Calculated properties

| crystal | space group | system | lab value | method | remark | highest zone-center phonon frequency [cm-1] |
|---|---|---|---|---|---|---|
| BaTaO3 | Pm-3m, No. 221 | (111) in-plane biaxial strain of +1.5% | - | DFT-PBE | without LO-TO splitting | 519 |
| GaIn2AsSb2 | P3m1 | - | - | PET-OMat-S (machine-learned potential) | without LO-TO splitting | 199 |
| Ga2AlAs3 | P3m1 | -0.8% biaxial strain in the (10-10) plane | - | PET-OMAD-S (machine-learned potential) | without LO-TO splitting | 362 |
| TaNb3S8 | Cmmm, No. 65 | - | - | DFT-PBEsol | without LO-TO splitting | 441 |
| Mg4As2S | P-6m2 | - | - | revPBE+D3(BJ) | without LO-TO splitting | 458 |
| CaZrO2I2 | P4mm, No. 99 | - | - | SevenNet-0+D3(BJ) (machine-learned potential) | without LO-TO splitting | 480 |
| Ag2NiSn | Pm, No. 6 | - | - | SevenNet-0 (machine-learned potential) | without LO-TO splitting | 200 |
| Ge6SSe3Te2 | Cm, No. 8 | - | - | MACE-MPA-0 (machine-learned potential) | without LO-TO splitting | 226 |
| In3ScO6 | R3 | - | - | SevenNet-l3i5+D3(BJ) (machine-learned potential) | without LO-TO splitting | 600 |
| pyrite-type CdS2 | - | +2% strain applied along the [111] axis | - | DFT-PBEsol | without LO-TO splitting | 487 |
| Cu2InGaO4 | C2/m, No. 12 | pressure: 2.5 GPa | - | MACE-MPA-0 (machine-learned potential) | without LO-TO splitting | 627 |
| tetragonal HfO2 | - | (001) in-plane biaxial strain of -2% | unstrained HfO2 (monoclinic, P21/c): highest zone-centre phonon 774 cm⁻¹ (highest Raman-active mode, Raman spectroscopy) | CHGNet 0.3.0 (machine-learned potential) | without LO-TO splitting | 650 |
| MnCl2 | R-3m, No. 166 | using the NiCl2 cell parameters | - | rev-vdW-DF2 | without LO-TO splitting | 289 |
| C40 CrSi2 | P6222, No. 180 | pressure: 4.5 GPa | CrSi2 (P6422) at ambient pressure: highest zone-centre phonon 456 cm⁻¹ (single crystal, 295 K, circularly polarised Raman) | optB88-vdW | without LO-TO splitting | 468 |
| 3R delafossite YCuO2 | - | -0.5% strain applied along the [0001] axis | - | DFT-PBE | without LO-TO splitting | 656 |
| MgSO4 | Cmcm, No. 63 | - | MgSO4 (Pnma): highest zone-centre phonon 1256 cm⁻¹ (powder, Raman spectroscopy) | DFT-PBEsol | without LO-TO splitting | 1225 |
| Na2MgCd | P63/mmc | +4.5% uniaxial strain along [1-100], other dimensions held | - | DFT-PBE | without LO-TO splitting | 185 |
| BaMg2Bi2 | P-3m1 | - | - | DFT (LDA) | without LO-TO splitting | 229 |
| CsLiTa2O6 | Fm-3m, No. 225 | - | - | DFT-PBEsol | without LO-TO splitting | 876 |
| Pb4SeS3 | Pm-3m, No. 221 | - | - | DFT-PBEsol | without LO-TO splitting | 112 |
| Sr2AsF | P4/mmm, No. 123 | (001) in-plane biaxial strain of -1% | - | DFT-PBEsol | without LO-TO splitting | 259 |
| HfSSe | P3m1, No. 156 | - | - | rev-vdW-DF2 | without LO-TO splitting | 297 |
| GeSe | - | atomically thin sheet, biaxially strained in plane by +0.75% | - | DFT-PBE | without LO-TO splitting | 233 |
| WZ GaAs | - | - | GaAs (P63mc): highest zone-centre phonon 267 cm⁻¹ (nanostructure, Raman scattering at room temperature) | PW91 | without LO-TO splitting | 254 |
| VMn | Pm-3m, No. 221 | - | - | SevenNet-l3i5 (machine-learned potential) | without LO-TO splitting | 233 |
| Zr3Ti3MoN7 | Cm, No. 8 | - | - | MACE-MPA-0 (machine-learned potential) | without LO-TO splitting | 516 |
| Cd3S2Te | P3m1, No. 156 | - | - | Stillinger-Weber (force field) | without LO-TO splitting | 362 |
| RhCoAl2 | P4/mmm, No. 123 | - | - | DFT-PBEsol | without LO-TO splitting | 429 |
| KScO2 | R-3m | - | - | DFT (LDA) | without LO-TO splitting | 536 |
| HfZrO4 | Cmmm, No. 65 | (001) in-plane biaxial strain of +1.5% | - | DFT-PBEsol | without LO-TO splitting | 757 |
| ThPt2Si2 | I4/mmm, No. 139 | (100) in-plane biaxial strain of -2.4% | - | DFT-r2SCAN | without LO-TO splitting | 449 |
| W2Mo | P-3m1 | -1.5% biaxial strain in the (0001) plane | - | PET-MAD-S 1.6 (machine-learned potential) | without LO-TO splitting | 212 |